First-principles data

| Crystal | Space group | Case | Method | Remark | Result | lab value |
|---|---|---|---|---|---|---|
| trigonal HfPtS4 | P-3m1 | - | r²SCAN+rVV10 | - | volume 21 Å3/atom | - |
| tetragonal RhCu7 | P4/mmm | - | HSE06 | - | E_f 0.0 eV atom⁻¹ | - |
| orthorhombic MgSeO4 | Pmn21 | - | GGA-PBEsol | without LO-TO splitting | highest Γ-point phonon frequency 917 1/cm | - |
| monoclinic YWN3 | P21/m | - | PET-OMAD-S (machine-learned potential) | - | K_0 86 GPa | - |
| orthorhombic Li2ZrGeN2O2 | Pmm2 | - | LDA | doubtful | hole effective mass m_h* harmonically averaged over directions 0.765 mₑ | - |
| cubic LiRh2Al | Fm-3m | on the lattice of MnRh2Al | r²SCAN | - | lowest q = 0 optical phonon frequency ν_opt (minus sign if imaginary) 147.7 1/cm | - |
| triclinic GaCl2I | P-1 | at 0.5 GPa | rVV10 | - | volume 30 Å3/atom | - |
| orthorhombic Rb3AuI4 | Cmmm | - | TASK | - | hole effective mass m_h* harmonically averaged over directions 1.499 mₑ | - |
| LiLuZn | P-62m | - | GGA-PBEsol | - | K_0 49 GPa | - |
| ScAlO3 | R32 | - | MS1 | doubtful | hole effective mass m_h* harmonically averaged over directions 1.764 mₑ | - |
| CuBiS2 | Pnma | at 3 GPa | GGA-PBEsol | - | lowest q = 0 optical phonon frequency ν_opt (minus sign if imaginary) 23.32 1/cm; isotropic average of the lattice thermal conductivity tensor at 300 K 3.083 W/(m K); mean κ_lat of the monoisotopic crystal at T = 300 K 3.091 W/(m K) | CuBiS2 (Pnma) at ambient pressure: thermal conductivity = 0.5 W/(m K) (300 K) |
| tetragonal ScInGa2N4 | I-4 | - | PET-MAD-S 1.6 (machine-learned potential) | - | volume 13 Å3/atom | - |
| monoclinic Sr2Lu2Cu2Se3S3 | Cm | +1.5% uniaxial strain along [010] | r²SCAN | - | strain-induced change in total energy 1.833 meV/atom; σ_uniaxial (tensile > 0) 1.736 GPa | - |
| orthorhombic Ca2SiGeO6 | Pmc21 | - | GW (G₀W₀@r²SCAN) | - | computed minimum direct energy gap 6.645 eV | - |
| rhombohedral LiFe2IO6 | R3 | - | HSE06 | without LO-TO splitting | highest Γ-point phonon frequency 715 1/cm | - |
| monoclinic W4Nb3Mo | Cm | -0.75% biaxial strain in the (001) plane | GGA-PBEsol | without LO-TO splitting | highest Γ-point phonon frequency 286 1/cm | - |